compound  symmetry  case  functional  theoretical E_gap [eV]  experiment
TaSiCSn  Pmm2  -  SCAN  0.00  -
ordered Ba0.5Sr0.5CaSn  Pmn2_1  +3.6% shear strain between [001] and [100]  HSE06@PBE  0.58  -
BiIn2GaO6  R3  -  hybrid DFT (HSE06)  3.14  -
BiNbO4  Cmmm  -  hybrid DFT (HSE06)  2.40  BiNbO4 (phase not stated): band gap = 2.6 eV
B3P2N  Cmc2_1  -  HSE06@PBE  2.56  -
t-zirconia  -  -1% uniaxial strain along [001]  DFT-PBEsol  3.90  unstrained ZrO2 (tetragonal, P42/nmc): band gap = 5.8 eV
ordered Al0.75In0.25N  Pm-3m  at 6 GPa  HSE06@PBE  3.47  -
GaAl2As3  P3m1  -1.2% biaxial strain in the (0001) plane  DFT-PBEsol  1.17  -
AuInSn  F-43m  on the lattice of PtInSn  RPBE  0.00  -
byströmite (magnesium antimonate)  -  -  HSEsol  2.89  optical gap = 4.05 eV (the middle of three measurements from 3.86 to 4.3 eV, at an unstated temperature)
MnNi3Al2  P4/mmm  -1.5% uniaxial strain along [100]  DFT (LDA)  0.00  -
WRe  Cmmm  at 16 GPa  DFT (LDA)  0.00  -
Cr3Ru3P2  Pm  -  DFT-PBEsol  0.00  -
Ga2Al2N3As  P3m1  -1% uniaxial strain along [11-20]  PBE+D4  0.00  -
In4O4SeS  P-6m2  -0.5% biaxial strain in the (0001) plane  PBE0  0.58  -
ordered In0.5GaAl0.5S3  R3  -  HSE06@PBE  1.53  -
Ti3VO8  Immm  +1% uniaxial strain along [010], other dimensions held  DFT-PBE  0.00  -
hafnium disulfide (HfS2)  P2_1/c  -  GLLB-SC  1.88  HfS2 (P-3m1): band gap = 1.7 eV
langasite-type Sr3Ga3Si2TaO14  -  -  DFT-PBE  4.06  -
ordered Ba0.5Ca0.5TiO3  Fm-3m  -  PBE0  3.99  -
YZnGaO4  R3m  -  hybrid DFT (HSE06)  4.06  -
Sn2OH2  C2/m  +0.75% biaxial strain in the (010) plane  HSE06@PBE  0.77  -
PtCuSn2  P-3m1  +1.6% biaxial strain in the (0001) plane  DFT (r2SCAN)  0.00  -
AuAg2CuIn  R3m  -  WC  0.00  -